formula; symmetry; case; method; remark; result; experiment
SnSeTe; P63mc; -; r2SCAN+rVV10; -; "volumetric mass density 6.455 g/cc; avg. NN distance rNN 2.918 Å; lattice parameter a 3.998 Å; unit-cell parameter c 12.09 Å; average nearest-neighbor distance at the 6-coordinate Sn site 2.940 Å"; -
SnO; -; nanosheet; PBE; -; CBM depth below vacuum 2.26 eV; -
MgZn2Se3; Imm2; -; PET-OMat-S (machine-learned potential); -; cell volume per atom 24.7 A^3/atom; -
CaZrRh2In10; Pmmm, orthorhombic; -3.6% [001] uniaxial strain, lateral dimensions fixed; optB88-vdW; -; "electronic DOS in a window of about ±0.4 eV centered on the Fermi energy 0.406 states/eV per atom; elastic strain energy 10.98 meV per atom; uniaxial normal stress (compression negative) -4.491 GPa"; -
AlGaBi2; P-4m2; -; TPSS; -; calculated band-gap energy 0.00 eV; -
Li2VO3; Cc, monoclinic; -; r²SCAN; doubtful: it includes the strain energy of another functional's geometry; enthalpy of formation -2.49 eV atom⁻¹; -
zincblende BP; F-43m, cubic; biaxially strained by +2.4% in the (110) plane; PBEsol; -; static relative permittivity 9.5; unstrained BP (cubic, F-43m): static permittivity = 11 (298 K)
InY2AlN4; P3m1; -; PBEsol; -; conduction-band effective mass 0.17 m0; -
FeCo; Pm-3m; on the lattice of FePd; PBEsol; -; "⟨vF⟩ 4.360 10⁵ m/s; highest spin moment of any atom 2.957 Bohr magnetons"; unstrained FeCo (Pm-3m): ordered moment = 2.9 μB (for Fe, ordered alloy, neutron diffraction and magnetometer)
wolframite-type InVO4; -; -; PBEsol; without LO-TO splitting; highest optical phonon frequency at Γ 805 1/cm; InVO4 (Cmcm): highest zone-centre phonon = 918 cm⁻¹ (Raman)
LiFeO2; P63mc; +0.75% biaxial strain in the (0001) plane; PBE; not the ground state; total magnetic moment per atom 1.19 μ_B/atom; -
ordered In0.5Al0.5Sb; R3m, rhombohedral; P = 1.5 GPa; PBE; without LO-TO splitting; highest optical phonon frequency at Γ 309 1/cm; -